Calculated properties

Y₂ZnSi₃ in P6̄m2 was studied in PBEsol, where its total magnetic moment per atom equals 0.00 μ_B/atom.
Within linear response in PBEsol, Li2ZnB2 in R-3m is found to have an EPC constant λ of 1.25.
NaTl₈ in P6/mmm was studied in r2SCAN, where its theoretical electronic band gap equals 0.00 eV.
Measurements on CaNiH3 (Pm-3m) find a volume of 8.96 Å³/atom (diffraction). Within r2SCAN, CaNiH3 in Pm-3m is found to have an average volume per atom of 8.6 Å³ per atom.